DFT results

With r²SCAN, we obtain for GaAlB2N4 (Cm) (-3% biaxial strain in the (100) plane) a maximum distance from Ga to its first-shell neighbors of 1.893 Å and an εzz (z normal to the (100) plane) of 1.519 %.

Calculations on In₃GaSe₃S (P3m1) (+1% isotropic strain within the (0001) plane) with PBE0@PBE yield a calculated band gap of 1.5 eV.

Calculations on ordered In₀.₅Ga₀.₅P (Cm) (+1.5% uniaxial strain parallel to [100]) with GGA-PBE yield a maximum distance from P to its first-shell neighbors of 2.576 Å and a mean transverse strain ε_trans of -0.375 %.

Calculations on CaSrTi₂O₆ (P4mm) with r²SCAN yield a hole eff. mass (directional harmonic avg.) of 1.362 m_e.

Calculations on AgCrZrS₄ (P2/m) with GGA-PBE yield a volume of 21 A^3/atom.

With GGA-PBEsol, we obtain for TaVS5 (P2/m) a volume of 20 A^3/atom.

Calculations on PbHgSeTe (P3m1) with GGA-PBE yield a stiffness matrix element C11 of 42.23 GPa, a stiffness matrix element C12 of 20.37 GPa, a stiffness matrix element C13 of 15.27 GPa, a stiffness matrix element C33 of 30.45 GPa and a stiffness matrix element C44 of -8.65 GPa.

Measurements on SiO2 (rutile (stishovite), P42/mnm) find a highest zone-centre phonon of 967 cm⁻¹ (Raman scattering). With BKS (force field), we obtain for orthorhombic tridymite (SiO2) (C2221) (remark: without LO-TO splitting) a highest Γ-point phonon frequency of 1266 cm⁻¹.

Measurements on GeTe (R3m) find a formation enthalpy of -7.8 kcal/mol (298 K). With rev-vdW-DF2, we obtain for GeTe (P63mc) a formation energy of 0.1 eV/atom.

Calculations on Sr₂GaVO₆ (Fm3̄m) with GGA-PBE (remark: doubtful) yield a hole eff. mass (directional harmonic avg.) of 1.151 m_e.

Calculations on RbK₅I₆ (C2/m) with GGA-PBEsol yield a hole eff. mass (directional harmonic avg.) of 0.989 m_e, a GH of 6.03 GPa and a Hill-averaged Young's modulus of 15.54 GPa.

As measured, SnTiO3 (R-3) has a band gap of 1.82 eV (powder, diffuse reflectance). With r2SCANh, we obtain for ilmenite-type SnTiO₃ a calculated band gap of 1.9 eV.

Calculations on Ta₂CSi (R3̄m) with GGA-PBE yield a formation energy of -0.4 eV/atom.

Calculations on HfZrTi2O8 (C222) (+1.5% biaxial strain in the (001) plane) with PBEsol+U yield an energy difference ΔE with respect to the unstrained lattice of 3.476 meV per atom and a mean in-plane normal stress in the tension-positive convention of 2.891 GPa.

Calculations on In₂GaAlS₆ (P6̄m2) (at 2 gigapascals) with HSE06@PBE yield a calculated smallest direct gap of 1.199 eV.

Calculations on GdPtHgZn (F4̄3m) with PET-OMat-S (machine-learned potential) yield a minimum optical phonon frequency ω_min at the Γ point (imaginary modes negative) of 36.42 cm⁻¹.